Calculated properties

vdW-DF gives TaFe2Pt [P4/mmm] (remark: doubtful: it includes the strain energy of another functional's geometry) a formation energy per atom of -0.24 eV/atom. DFT-r2SCAN predicts that NiAuAg2 [No. 160] has a formation energy per atom of 0.13 eV/atom. PET-MAD-S 1.6+D3(BJ) (machine-learned potential) gives full-Heusler Sr2AuBi a formation energy per atom of -0.98 eV/atom. PET-OMat-S (machine-learned potential) predicts that AuCd-type NbPt has a formation energy per atom of -0.63 eV/atom. RPA@r2SCAN gives HfRh [No. 221] (remark: doubtful: it includes the strain energy of another functional's geometry) a formation energy per atom of -0.83 eV/atom. In the lab, HfRh (Pm-3m) shows a formation enthalpy of -192 kJ/mol (give or take 0.023). PET-OMat-S (machine-learned potential) predicts that TaMoV2C2 [No. 6] has a formation energy per atom of -0.45 eV/atom. PET-OMAD-S (machine-learned potential) predicts that Zn2SnGeAs4 [No. 7] ((2,2) superlattice) (remark: doubtful: a label or description may not fit the structure that was computed) has a formation energy per atom of -0.13 eV/atom. MS-B86bl predicts that PtMn4 [I4/m] (remark: not the ground state; doubtful) has a formation energy per atom of 0.14 eV/atom. SevenNet-l3i5 (machine-learned potential) gives YLuLa6O2 [P4/mmm] (1 + 1 superlattice) a formation energy per atom of -1.11 eV/atom. DFT-PBEsol predicts that Ti2CoSb [P21/m] has a formation energy per atom of -0.44 eV/atom. DFT-HSE06 predicts that Nb5RuSi2 [No. 115] has a formation energy per atom of -0.59 eV/atom. MACE-MPA-0 (machine-learned potential) predicts that Sr2Y2O4IBr [No. 99] ((1,1) superlattice) has a formation energy per atom of -2.93 eV/atom. MS2 predicts that AgCuCdSnSe4 [No. 82] (remark: doubtful: it includes the strain energy of another functional's geometry) has a formation energy per atom of -0.29 eV/atom. SevenNet-l3i5 (machine-learned potential) gives FePtAuCu [No. 119] a formation energy per atom of -0.12 eV/atom. DFT-r2SCAN predicts that InGaAsSb [No. 17] has a formation energy per atom of -0.28 eV/atom. PET-OMAD-S (machine-learned potential) predicts that MgAl2Se2S2 [No. 5] ((1,1) superlattice) has a formation energy per atom of -1.07 eV/atom. DFT (LDA) predicts that PdNiGe [No. 129] (remark: doubtful: it includes the strain energy of another functional's geometry) has a formation energy per atom of -0.50 eV/atom. rSCAN gives RbO [No. 64] (remark: doubtful: it includes the strain energy of another functional's geometry) a formation energy per atom of -1.13 eV/atom. As measured, Rb2O2 (Immm) has a formation enthalpy of -472 kJ/mol, or -1.223 eV/atom (298 K). rMS-RPBEl gives Mo4Fe [No. 87] (remark: doubtful: it includes the strain energy of another functional's geometry) a formation energy per atom of 0.11 eV/atom. vdW-DF-cx predicts that BaSrMg4Cu2In2 [No. 99] ((1,1) superlattice) (remark: doubtful: it includes the strain energy of another functional's geometry) has a formation energy per atom of -0.18 eV/atom. PET-OMAD-S (machine-learned potential) predicts that Ca6S5 [No. 12] has a formation energy per atom of -1.98 eV/atom. DFT-HSE06 predicts that TaNbCo [No. 127] ((1,1) superlattice) (remark: doubtful: it includes the strain energy of another functional's geometry) has a formation energy per atom of -0.01 eV/atom. DFT-r2SCAN gives Mg4Ru2CuAg [P4/mmm] (2 + 2 superlattice) a formation energy per atom of -0.02 eV/atom. DFT-PBEsol predicts that Hf2ZrTiSi4 [No. 6] has a formation energy per atom of -0.90 eV/atom.